Computed values

Formula & Space group & System & Functional & Remark & Calculated band gap [eV] & experiment \\
\hline
monoclinic CdAg2SiSe3Te & Cm, monoclinic & +1.5% isotropic strain within the (100) plane & LDA & doubtful: the gap is so narrow that the bands may be crossed or inverted & 0.03 & - \\
monoclinic Pt2SnHfSe8 & P2/m, monoclinic & uniaxial [100] strain of -2.4% & LDA & - & 0.00 & - \\
hexagonal YLaO3 & P-6m2, hexagonal & - & DD-r²SCANH+SOC & - & 4.55 & - \\
orthorhombic AlInSc2N4 & Cmmm, orthorhombic & -3% biaxial strain in (100), no Poisson relaxation & r²SCAN & - & 1.15 & - \\
rhombohedral GaAlBaB2O7 & R3, rhombohedral & uniaxial [11-20] strain of -1.2% & DD-RSH-CAM & - & 8.88 & - \\
hexagonal GaP & - & - & HSE06 & - & 2.22 & GaP (wurtzite, P63mc): band gap 2.13 eV (nanostructure, 4 K) \\
rhombohedral CdPbNa2Cl6 & R3, rhombohedral & uniaxial [1-100] strain of +1.5% & r²SCAN+rVV10 & - & 3.94 & - \\
cubic Ru2ZrSc & Fm-3m, cubic & - & WC & - & 0.00 & - \\
1T-SnSe2 & P-3m1, trigonal & uniaxial [0001] strain of -1% & HSE06+D3(BJ) & - & 1.27 & unstrained SnSe2 (P-3m1): band gap 1.2 eV (300 K, optical absorption) \\
ZrAgGa2 & P4/mmm & at 4.5 GPa & rev-vdW-DF2 & - & 0.00 & - \\
BaCrNiAs2 & I-4m2 & +3.6% biaxial strain in the (100) plane & HSE06 & doubtful & 0.00 & - \\
TaAgNiCu & I-4m2 & - & HSE06 & - & 0.00 & - \\
tetragonal AgK2OI & P4/mmm, tetragonal & - & BLYP & - & 0.78 & - \\
orthorhombic Be2Cd2S3Se & Amm2, orthorhombic & external pressure of 2.5 GPa & CAM-B3LYP & - & 5.37 & - \\
monoclinic Ge2S3Te & Pm, monoclinic & constrained to the Hf2S3Te lattice & r²SCAN+D3(BJ) & - & 0.00 & - \\
AlB2N2P & I-4m2 & at 20 GPa & HSE06 & - & 1.85 & - \\
orthorhombic Pt2Nb & Immm, orthorhombic & +1.6% isotropic strain within the (001) plane & r²SCAN & - & 0.00 & - \\
trigonal ZnCdMg2S4 & P3m1, trigonal & - & B1WC & - & 2.99 & - \\
orthorhombic AuMgBa2 & Amm2, orthorhombic & - & OFR2 & - & 0.00 & - \\
rhombohedral perovskite NbKO3 & - & +2% isotropic strain within the (0001) plane & r²SCAN & - & 2.89 & - \\
Y3Sc2GaN6 & P4/mmm & - & LDA & doubtful: the gap is so narrow that the bands may be crossed or inverted & 0.08 & - \\
orthorhombic IrAsTe & Pmn21, orthorhombic & -2% isotropic strain within the (100) plane & HSE06 & - & 0.95 & - \\
monoclinic AuBO2 & Cc, monoclinic & constrained to the AgBO2 lattice & M11 & - & 6.99 & - \\
Ba2MgAs2 & Cmc21 & - & r²SCAN & - & 1.21 & - \\
rock-salt CdSe & - & +2% isotropic strain within the (001) plane & HSE06 & doubtful & 0.45 & unstrained CdSe (phase not stated): band gap 1.73 eV (bulk (large) crystals) \\
tetragonal GaInAg2Te4 & I-4, tetragonal & external pressure of 2 GPa & r²SCANh & - & 1.33 & AgGa0.5In0.5Te2 (alloy, I-42d): band gap 1.14 eV (film, optical absorption) \\
HfSeH2 & R3m & -0.75% biaxial strain in the (0001) plane & GW (G0W0@HSE06) & - & 1.45 & - \\
Y2ZnGeN4 & I-4 & - & B1WC & - & 3.23 & - \\
orthorhombic Zn4HgSe3Te2 & Imm2, orthorhombic & - & DD-r²SCANH & - & 1.49 & - \\
tetragonal Ca2SbAu & I4/mmm, tetragonal & - & HSE06 & - & 0.35 & - \\
L21 GaMnRu2 & - & - & r²SCAN+rVV10 & not the ground state & 0.00 & - \\
K3H2F & P-3m1 & - & HSE06 & - & 4.66 & - \\